First-principles data

Nb3Ir [Pm-3n] was studied in DFT-PBEsol, where its ν_VRH equals 0.303, its vL (polycrystal) equals 5.741 km/s, its isotropic aggregate VS equals 3.051 km/s and its Debye temperature from elastic wave velocities equals 397.4 K. As measured, Nb3Ir (Pm-3n) has a Debye temperature of 409 K (polycrystal, calorimetric, low-temperature specific heat).
Within DFT-r2SCAN, Rb2LuScS4 [P2/m, No. 10] is found to have a formation energy from the elements of -2.07 eV atom⁻¹.
Within DFT-r2SCAN, HfZr2VN4 [Pmmm, No. 47] is found to have a magnetic moment of 0.27 μ_B/atom.
Within DFT (LDA), ordered SrAg3Al1.5Ga0.5 [P-6m2, No. 187] is found to have a calculated energy gap of 0.00 eV.
Within HSE06+D3(BJ), 1T-hafnium diselenide [P-3m1, No. 164] (-1.2% biaxial strain parallel to (0001)) is found to have a calculated direct gap Eg,dir of 2.201 eV. Experimentally, unstrained HfSe2 (1T, P-3m1) has a smallest direct gap of 2.02 eV (reflectivity).
Within DFT-PBEsol, Be5Ti [P6/mmm, No. 191] is found to have a bulk resistivity at room temperature of 28.6 μΩ-cm.
Hg5Cu [P4/mmm, No. 123] was studied in LDA (VWN), where its electronic density of states near the Fermi level (within about 0.2 eV) equals 0.335 states/eV per atom.
Within PET-MAD-S 1.6 (machine-learned potential), FrRbK2OBr2 [I4mm, No. 107] is found to have an elastic tensor component C44 of 4.95 GPa, a ν_VRH of 0.259, a vL (polycrystal) of 2.424 km/s, an isotropic aggregate VS of 1.382 km/s and a Debye temperature from elastic wave velocities of 138.2 K.